Simulation summary

| Formula | Symmetry | Case | Theory | Volume [Å³/atom] | measured |
|---|---|---|---|---|---|
| CdSe₂Zn | Pmc2₁ | - | r2SCAN+SOC | 26 | - |
| Sc2O3 | C2/m | - | PBEsol | 12 | Sc2O3 (Ia-3): volume = 11.92 Å³/atom (diffraction) |
| CaInLi₂S₄ | I4̄2m | - | r2SCAN+D3(BJ) | 20 | - |
| rhombohedral BiAlO3 | R3c | - | LDA | 11 | - |
| AlInP₂ | R3m | +1% biaxial strain in the (11-20) plane | r2SCAN | 23 | - |
| silica | C222₁ | at 6 GPa | LDA | 12 | SiO2 (C2221) at ambient pressure: volume = 15.08 Å³/atom (diffraction) |
| tetragonal perovskite potassium niobate | - | -1% uniaxial strain along [001] | SevenNet-l3i5 (machine-learned potential) | 14 | unstrained KNbO3 (P4mm): volume = 12.98 Å³/atom (diffraction) |
| FI₃ | Cmc2₁ | - | PBEsol+D3 | 33 | - |
| Cu₂GeMgSe₂Te₂ | Fmm2 | - | PBEsol | 25 | - |
| Na₂SSnTe₃Zn | Cm | - | PET-OMat-S (machine-learned potential) | 34 | - |
| GeSi₃TiW | P4mm | - | BEEF-vdW | 14 | - |
| Cl₃I₃In₂Pb | P1 | - | PBEsol | 35 | - |
| Al₄As₃P | P4̄m2 | +1% biaxial strain in the (001) plane | PBEsol+D3(BJ) | 22 | - |
| Ca₆S₈Ti | Fm3̄m | - | r2SCAN | 24 | - |
| gallium niobate | C2/m | +3% biaxial strain in the (010) plane | PBEsol | 13 | unstrained GaNbO4 (C2): volume = 12.59 Å³/atom (diffraction) |
| AgKPRb | P2₁/m | - | LDA | 27 | - |
| AlInTe₄Zn | I4̄ | - | PET-MAD-S 1.6 (machine-learned potential) | 33 | - |
| Ba₂CuGe₆Ni | Amm2 | - | MACE-MPA-0 (machine-learned potential) | 21 | - |
| KP₂Pd₂ | I4/mmm | - | BEEF-vdW | 22 | - |
| AlAsGaN | P3m1 | at 9 GPa | r2SCAN | 15 | - |
| MgPd2Al | P4/mmm | - | PET-OMat-S (machine-learned potential) | 15 | - |
| AsInSSe₃ | P1 | - | PET-MAD-S 1.6 (machine-learned potential) | 29 | - |
| AuF₆Na | R3̄ | - | r2SCAN+D3(BJ)-ATM | 13 | - |
| Ti3NbSi2 | Cmmm | - | PBEsol | 15 | - |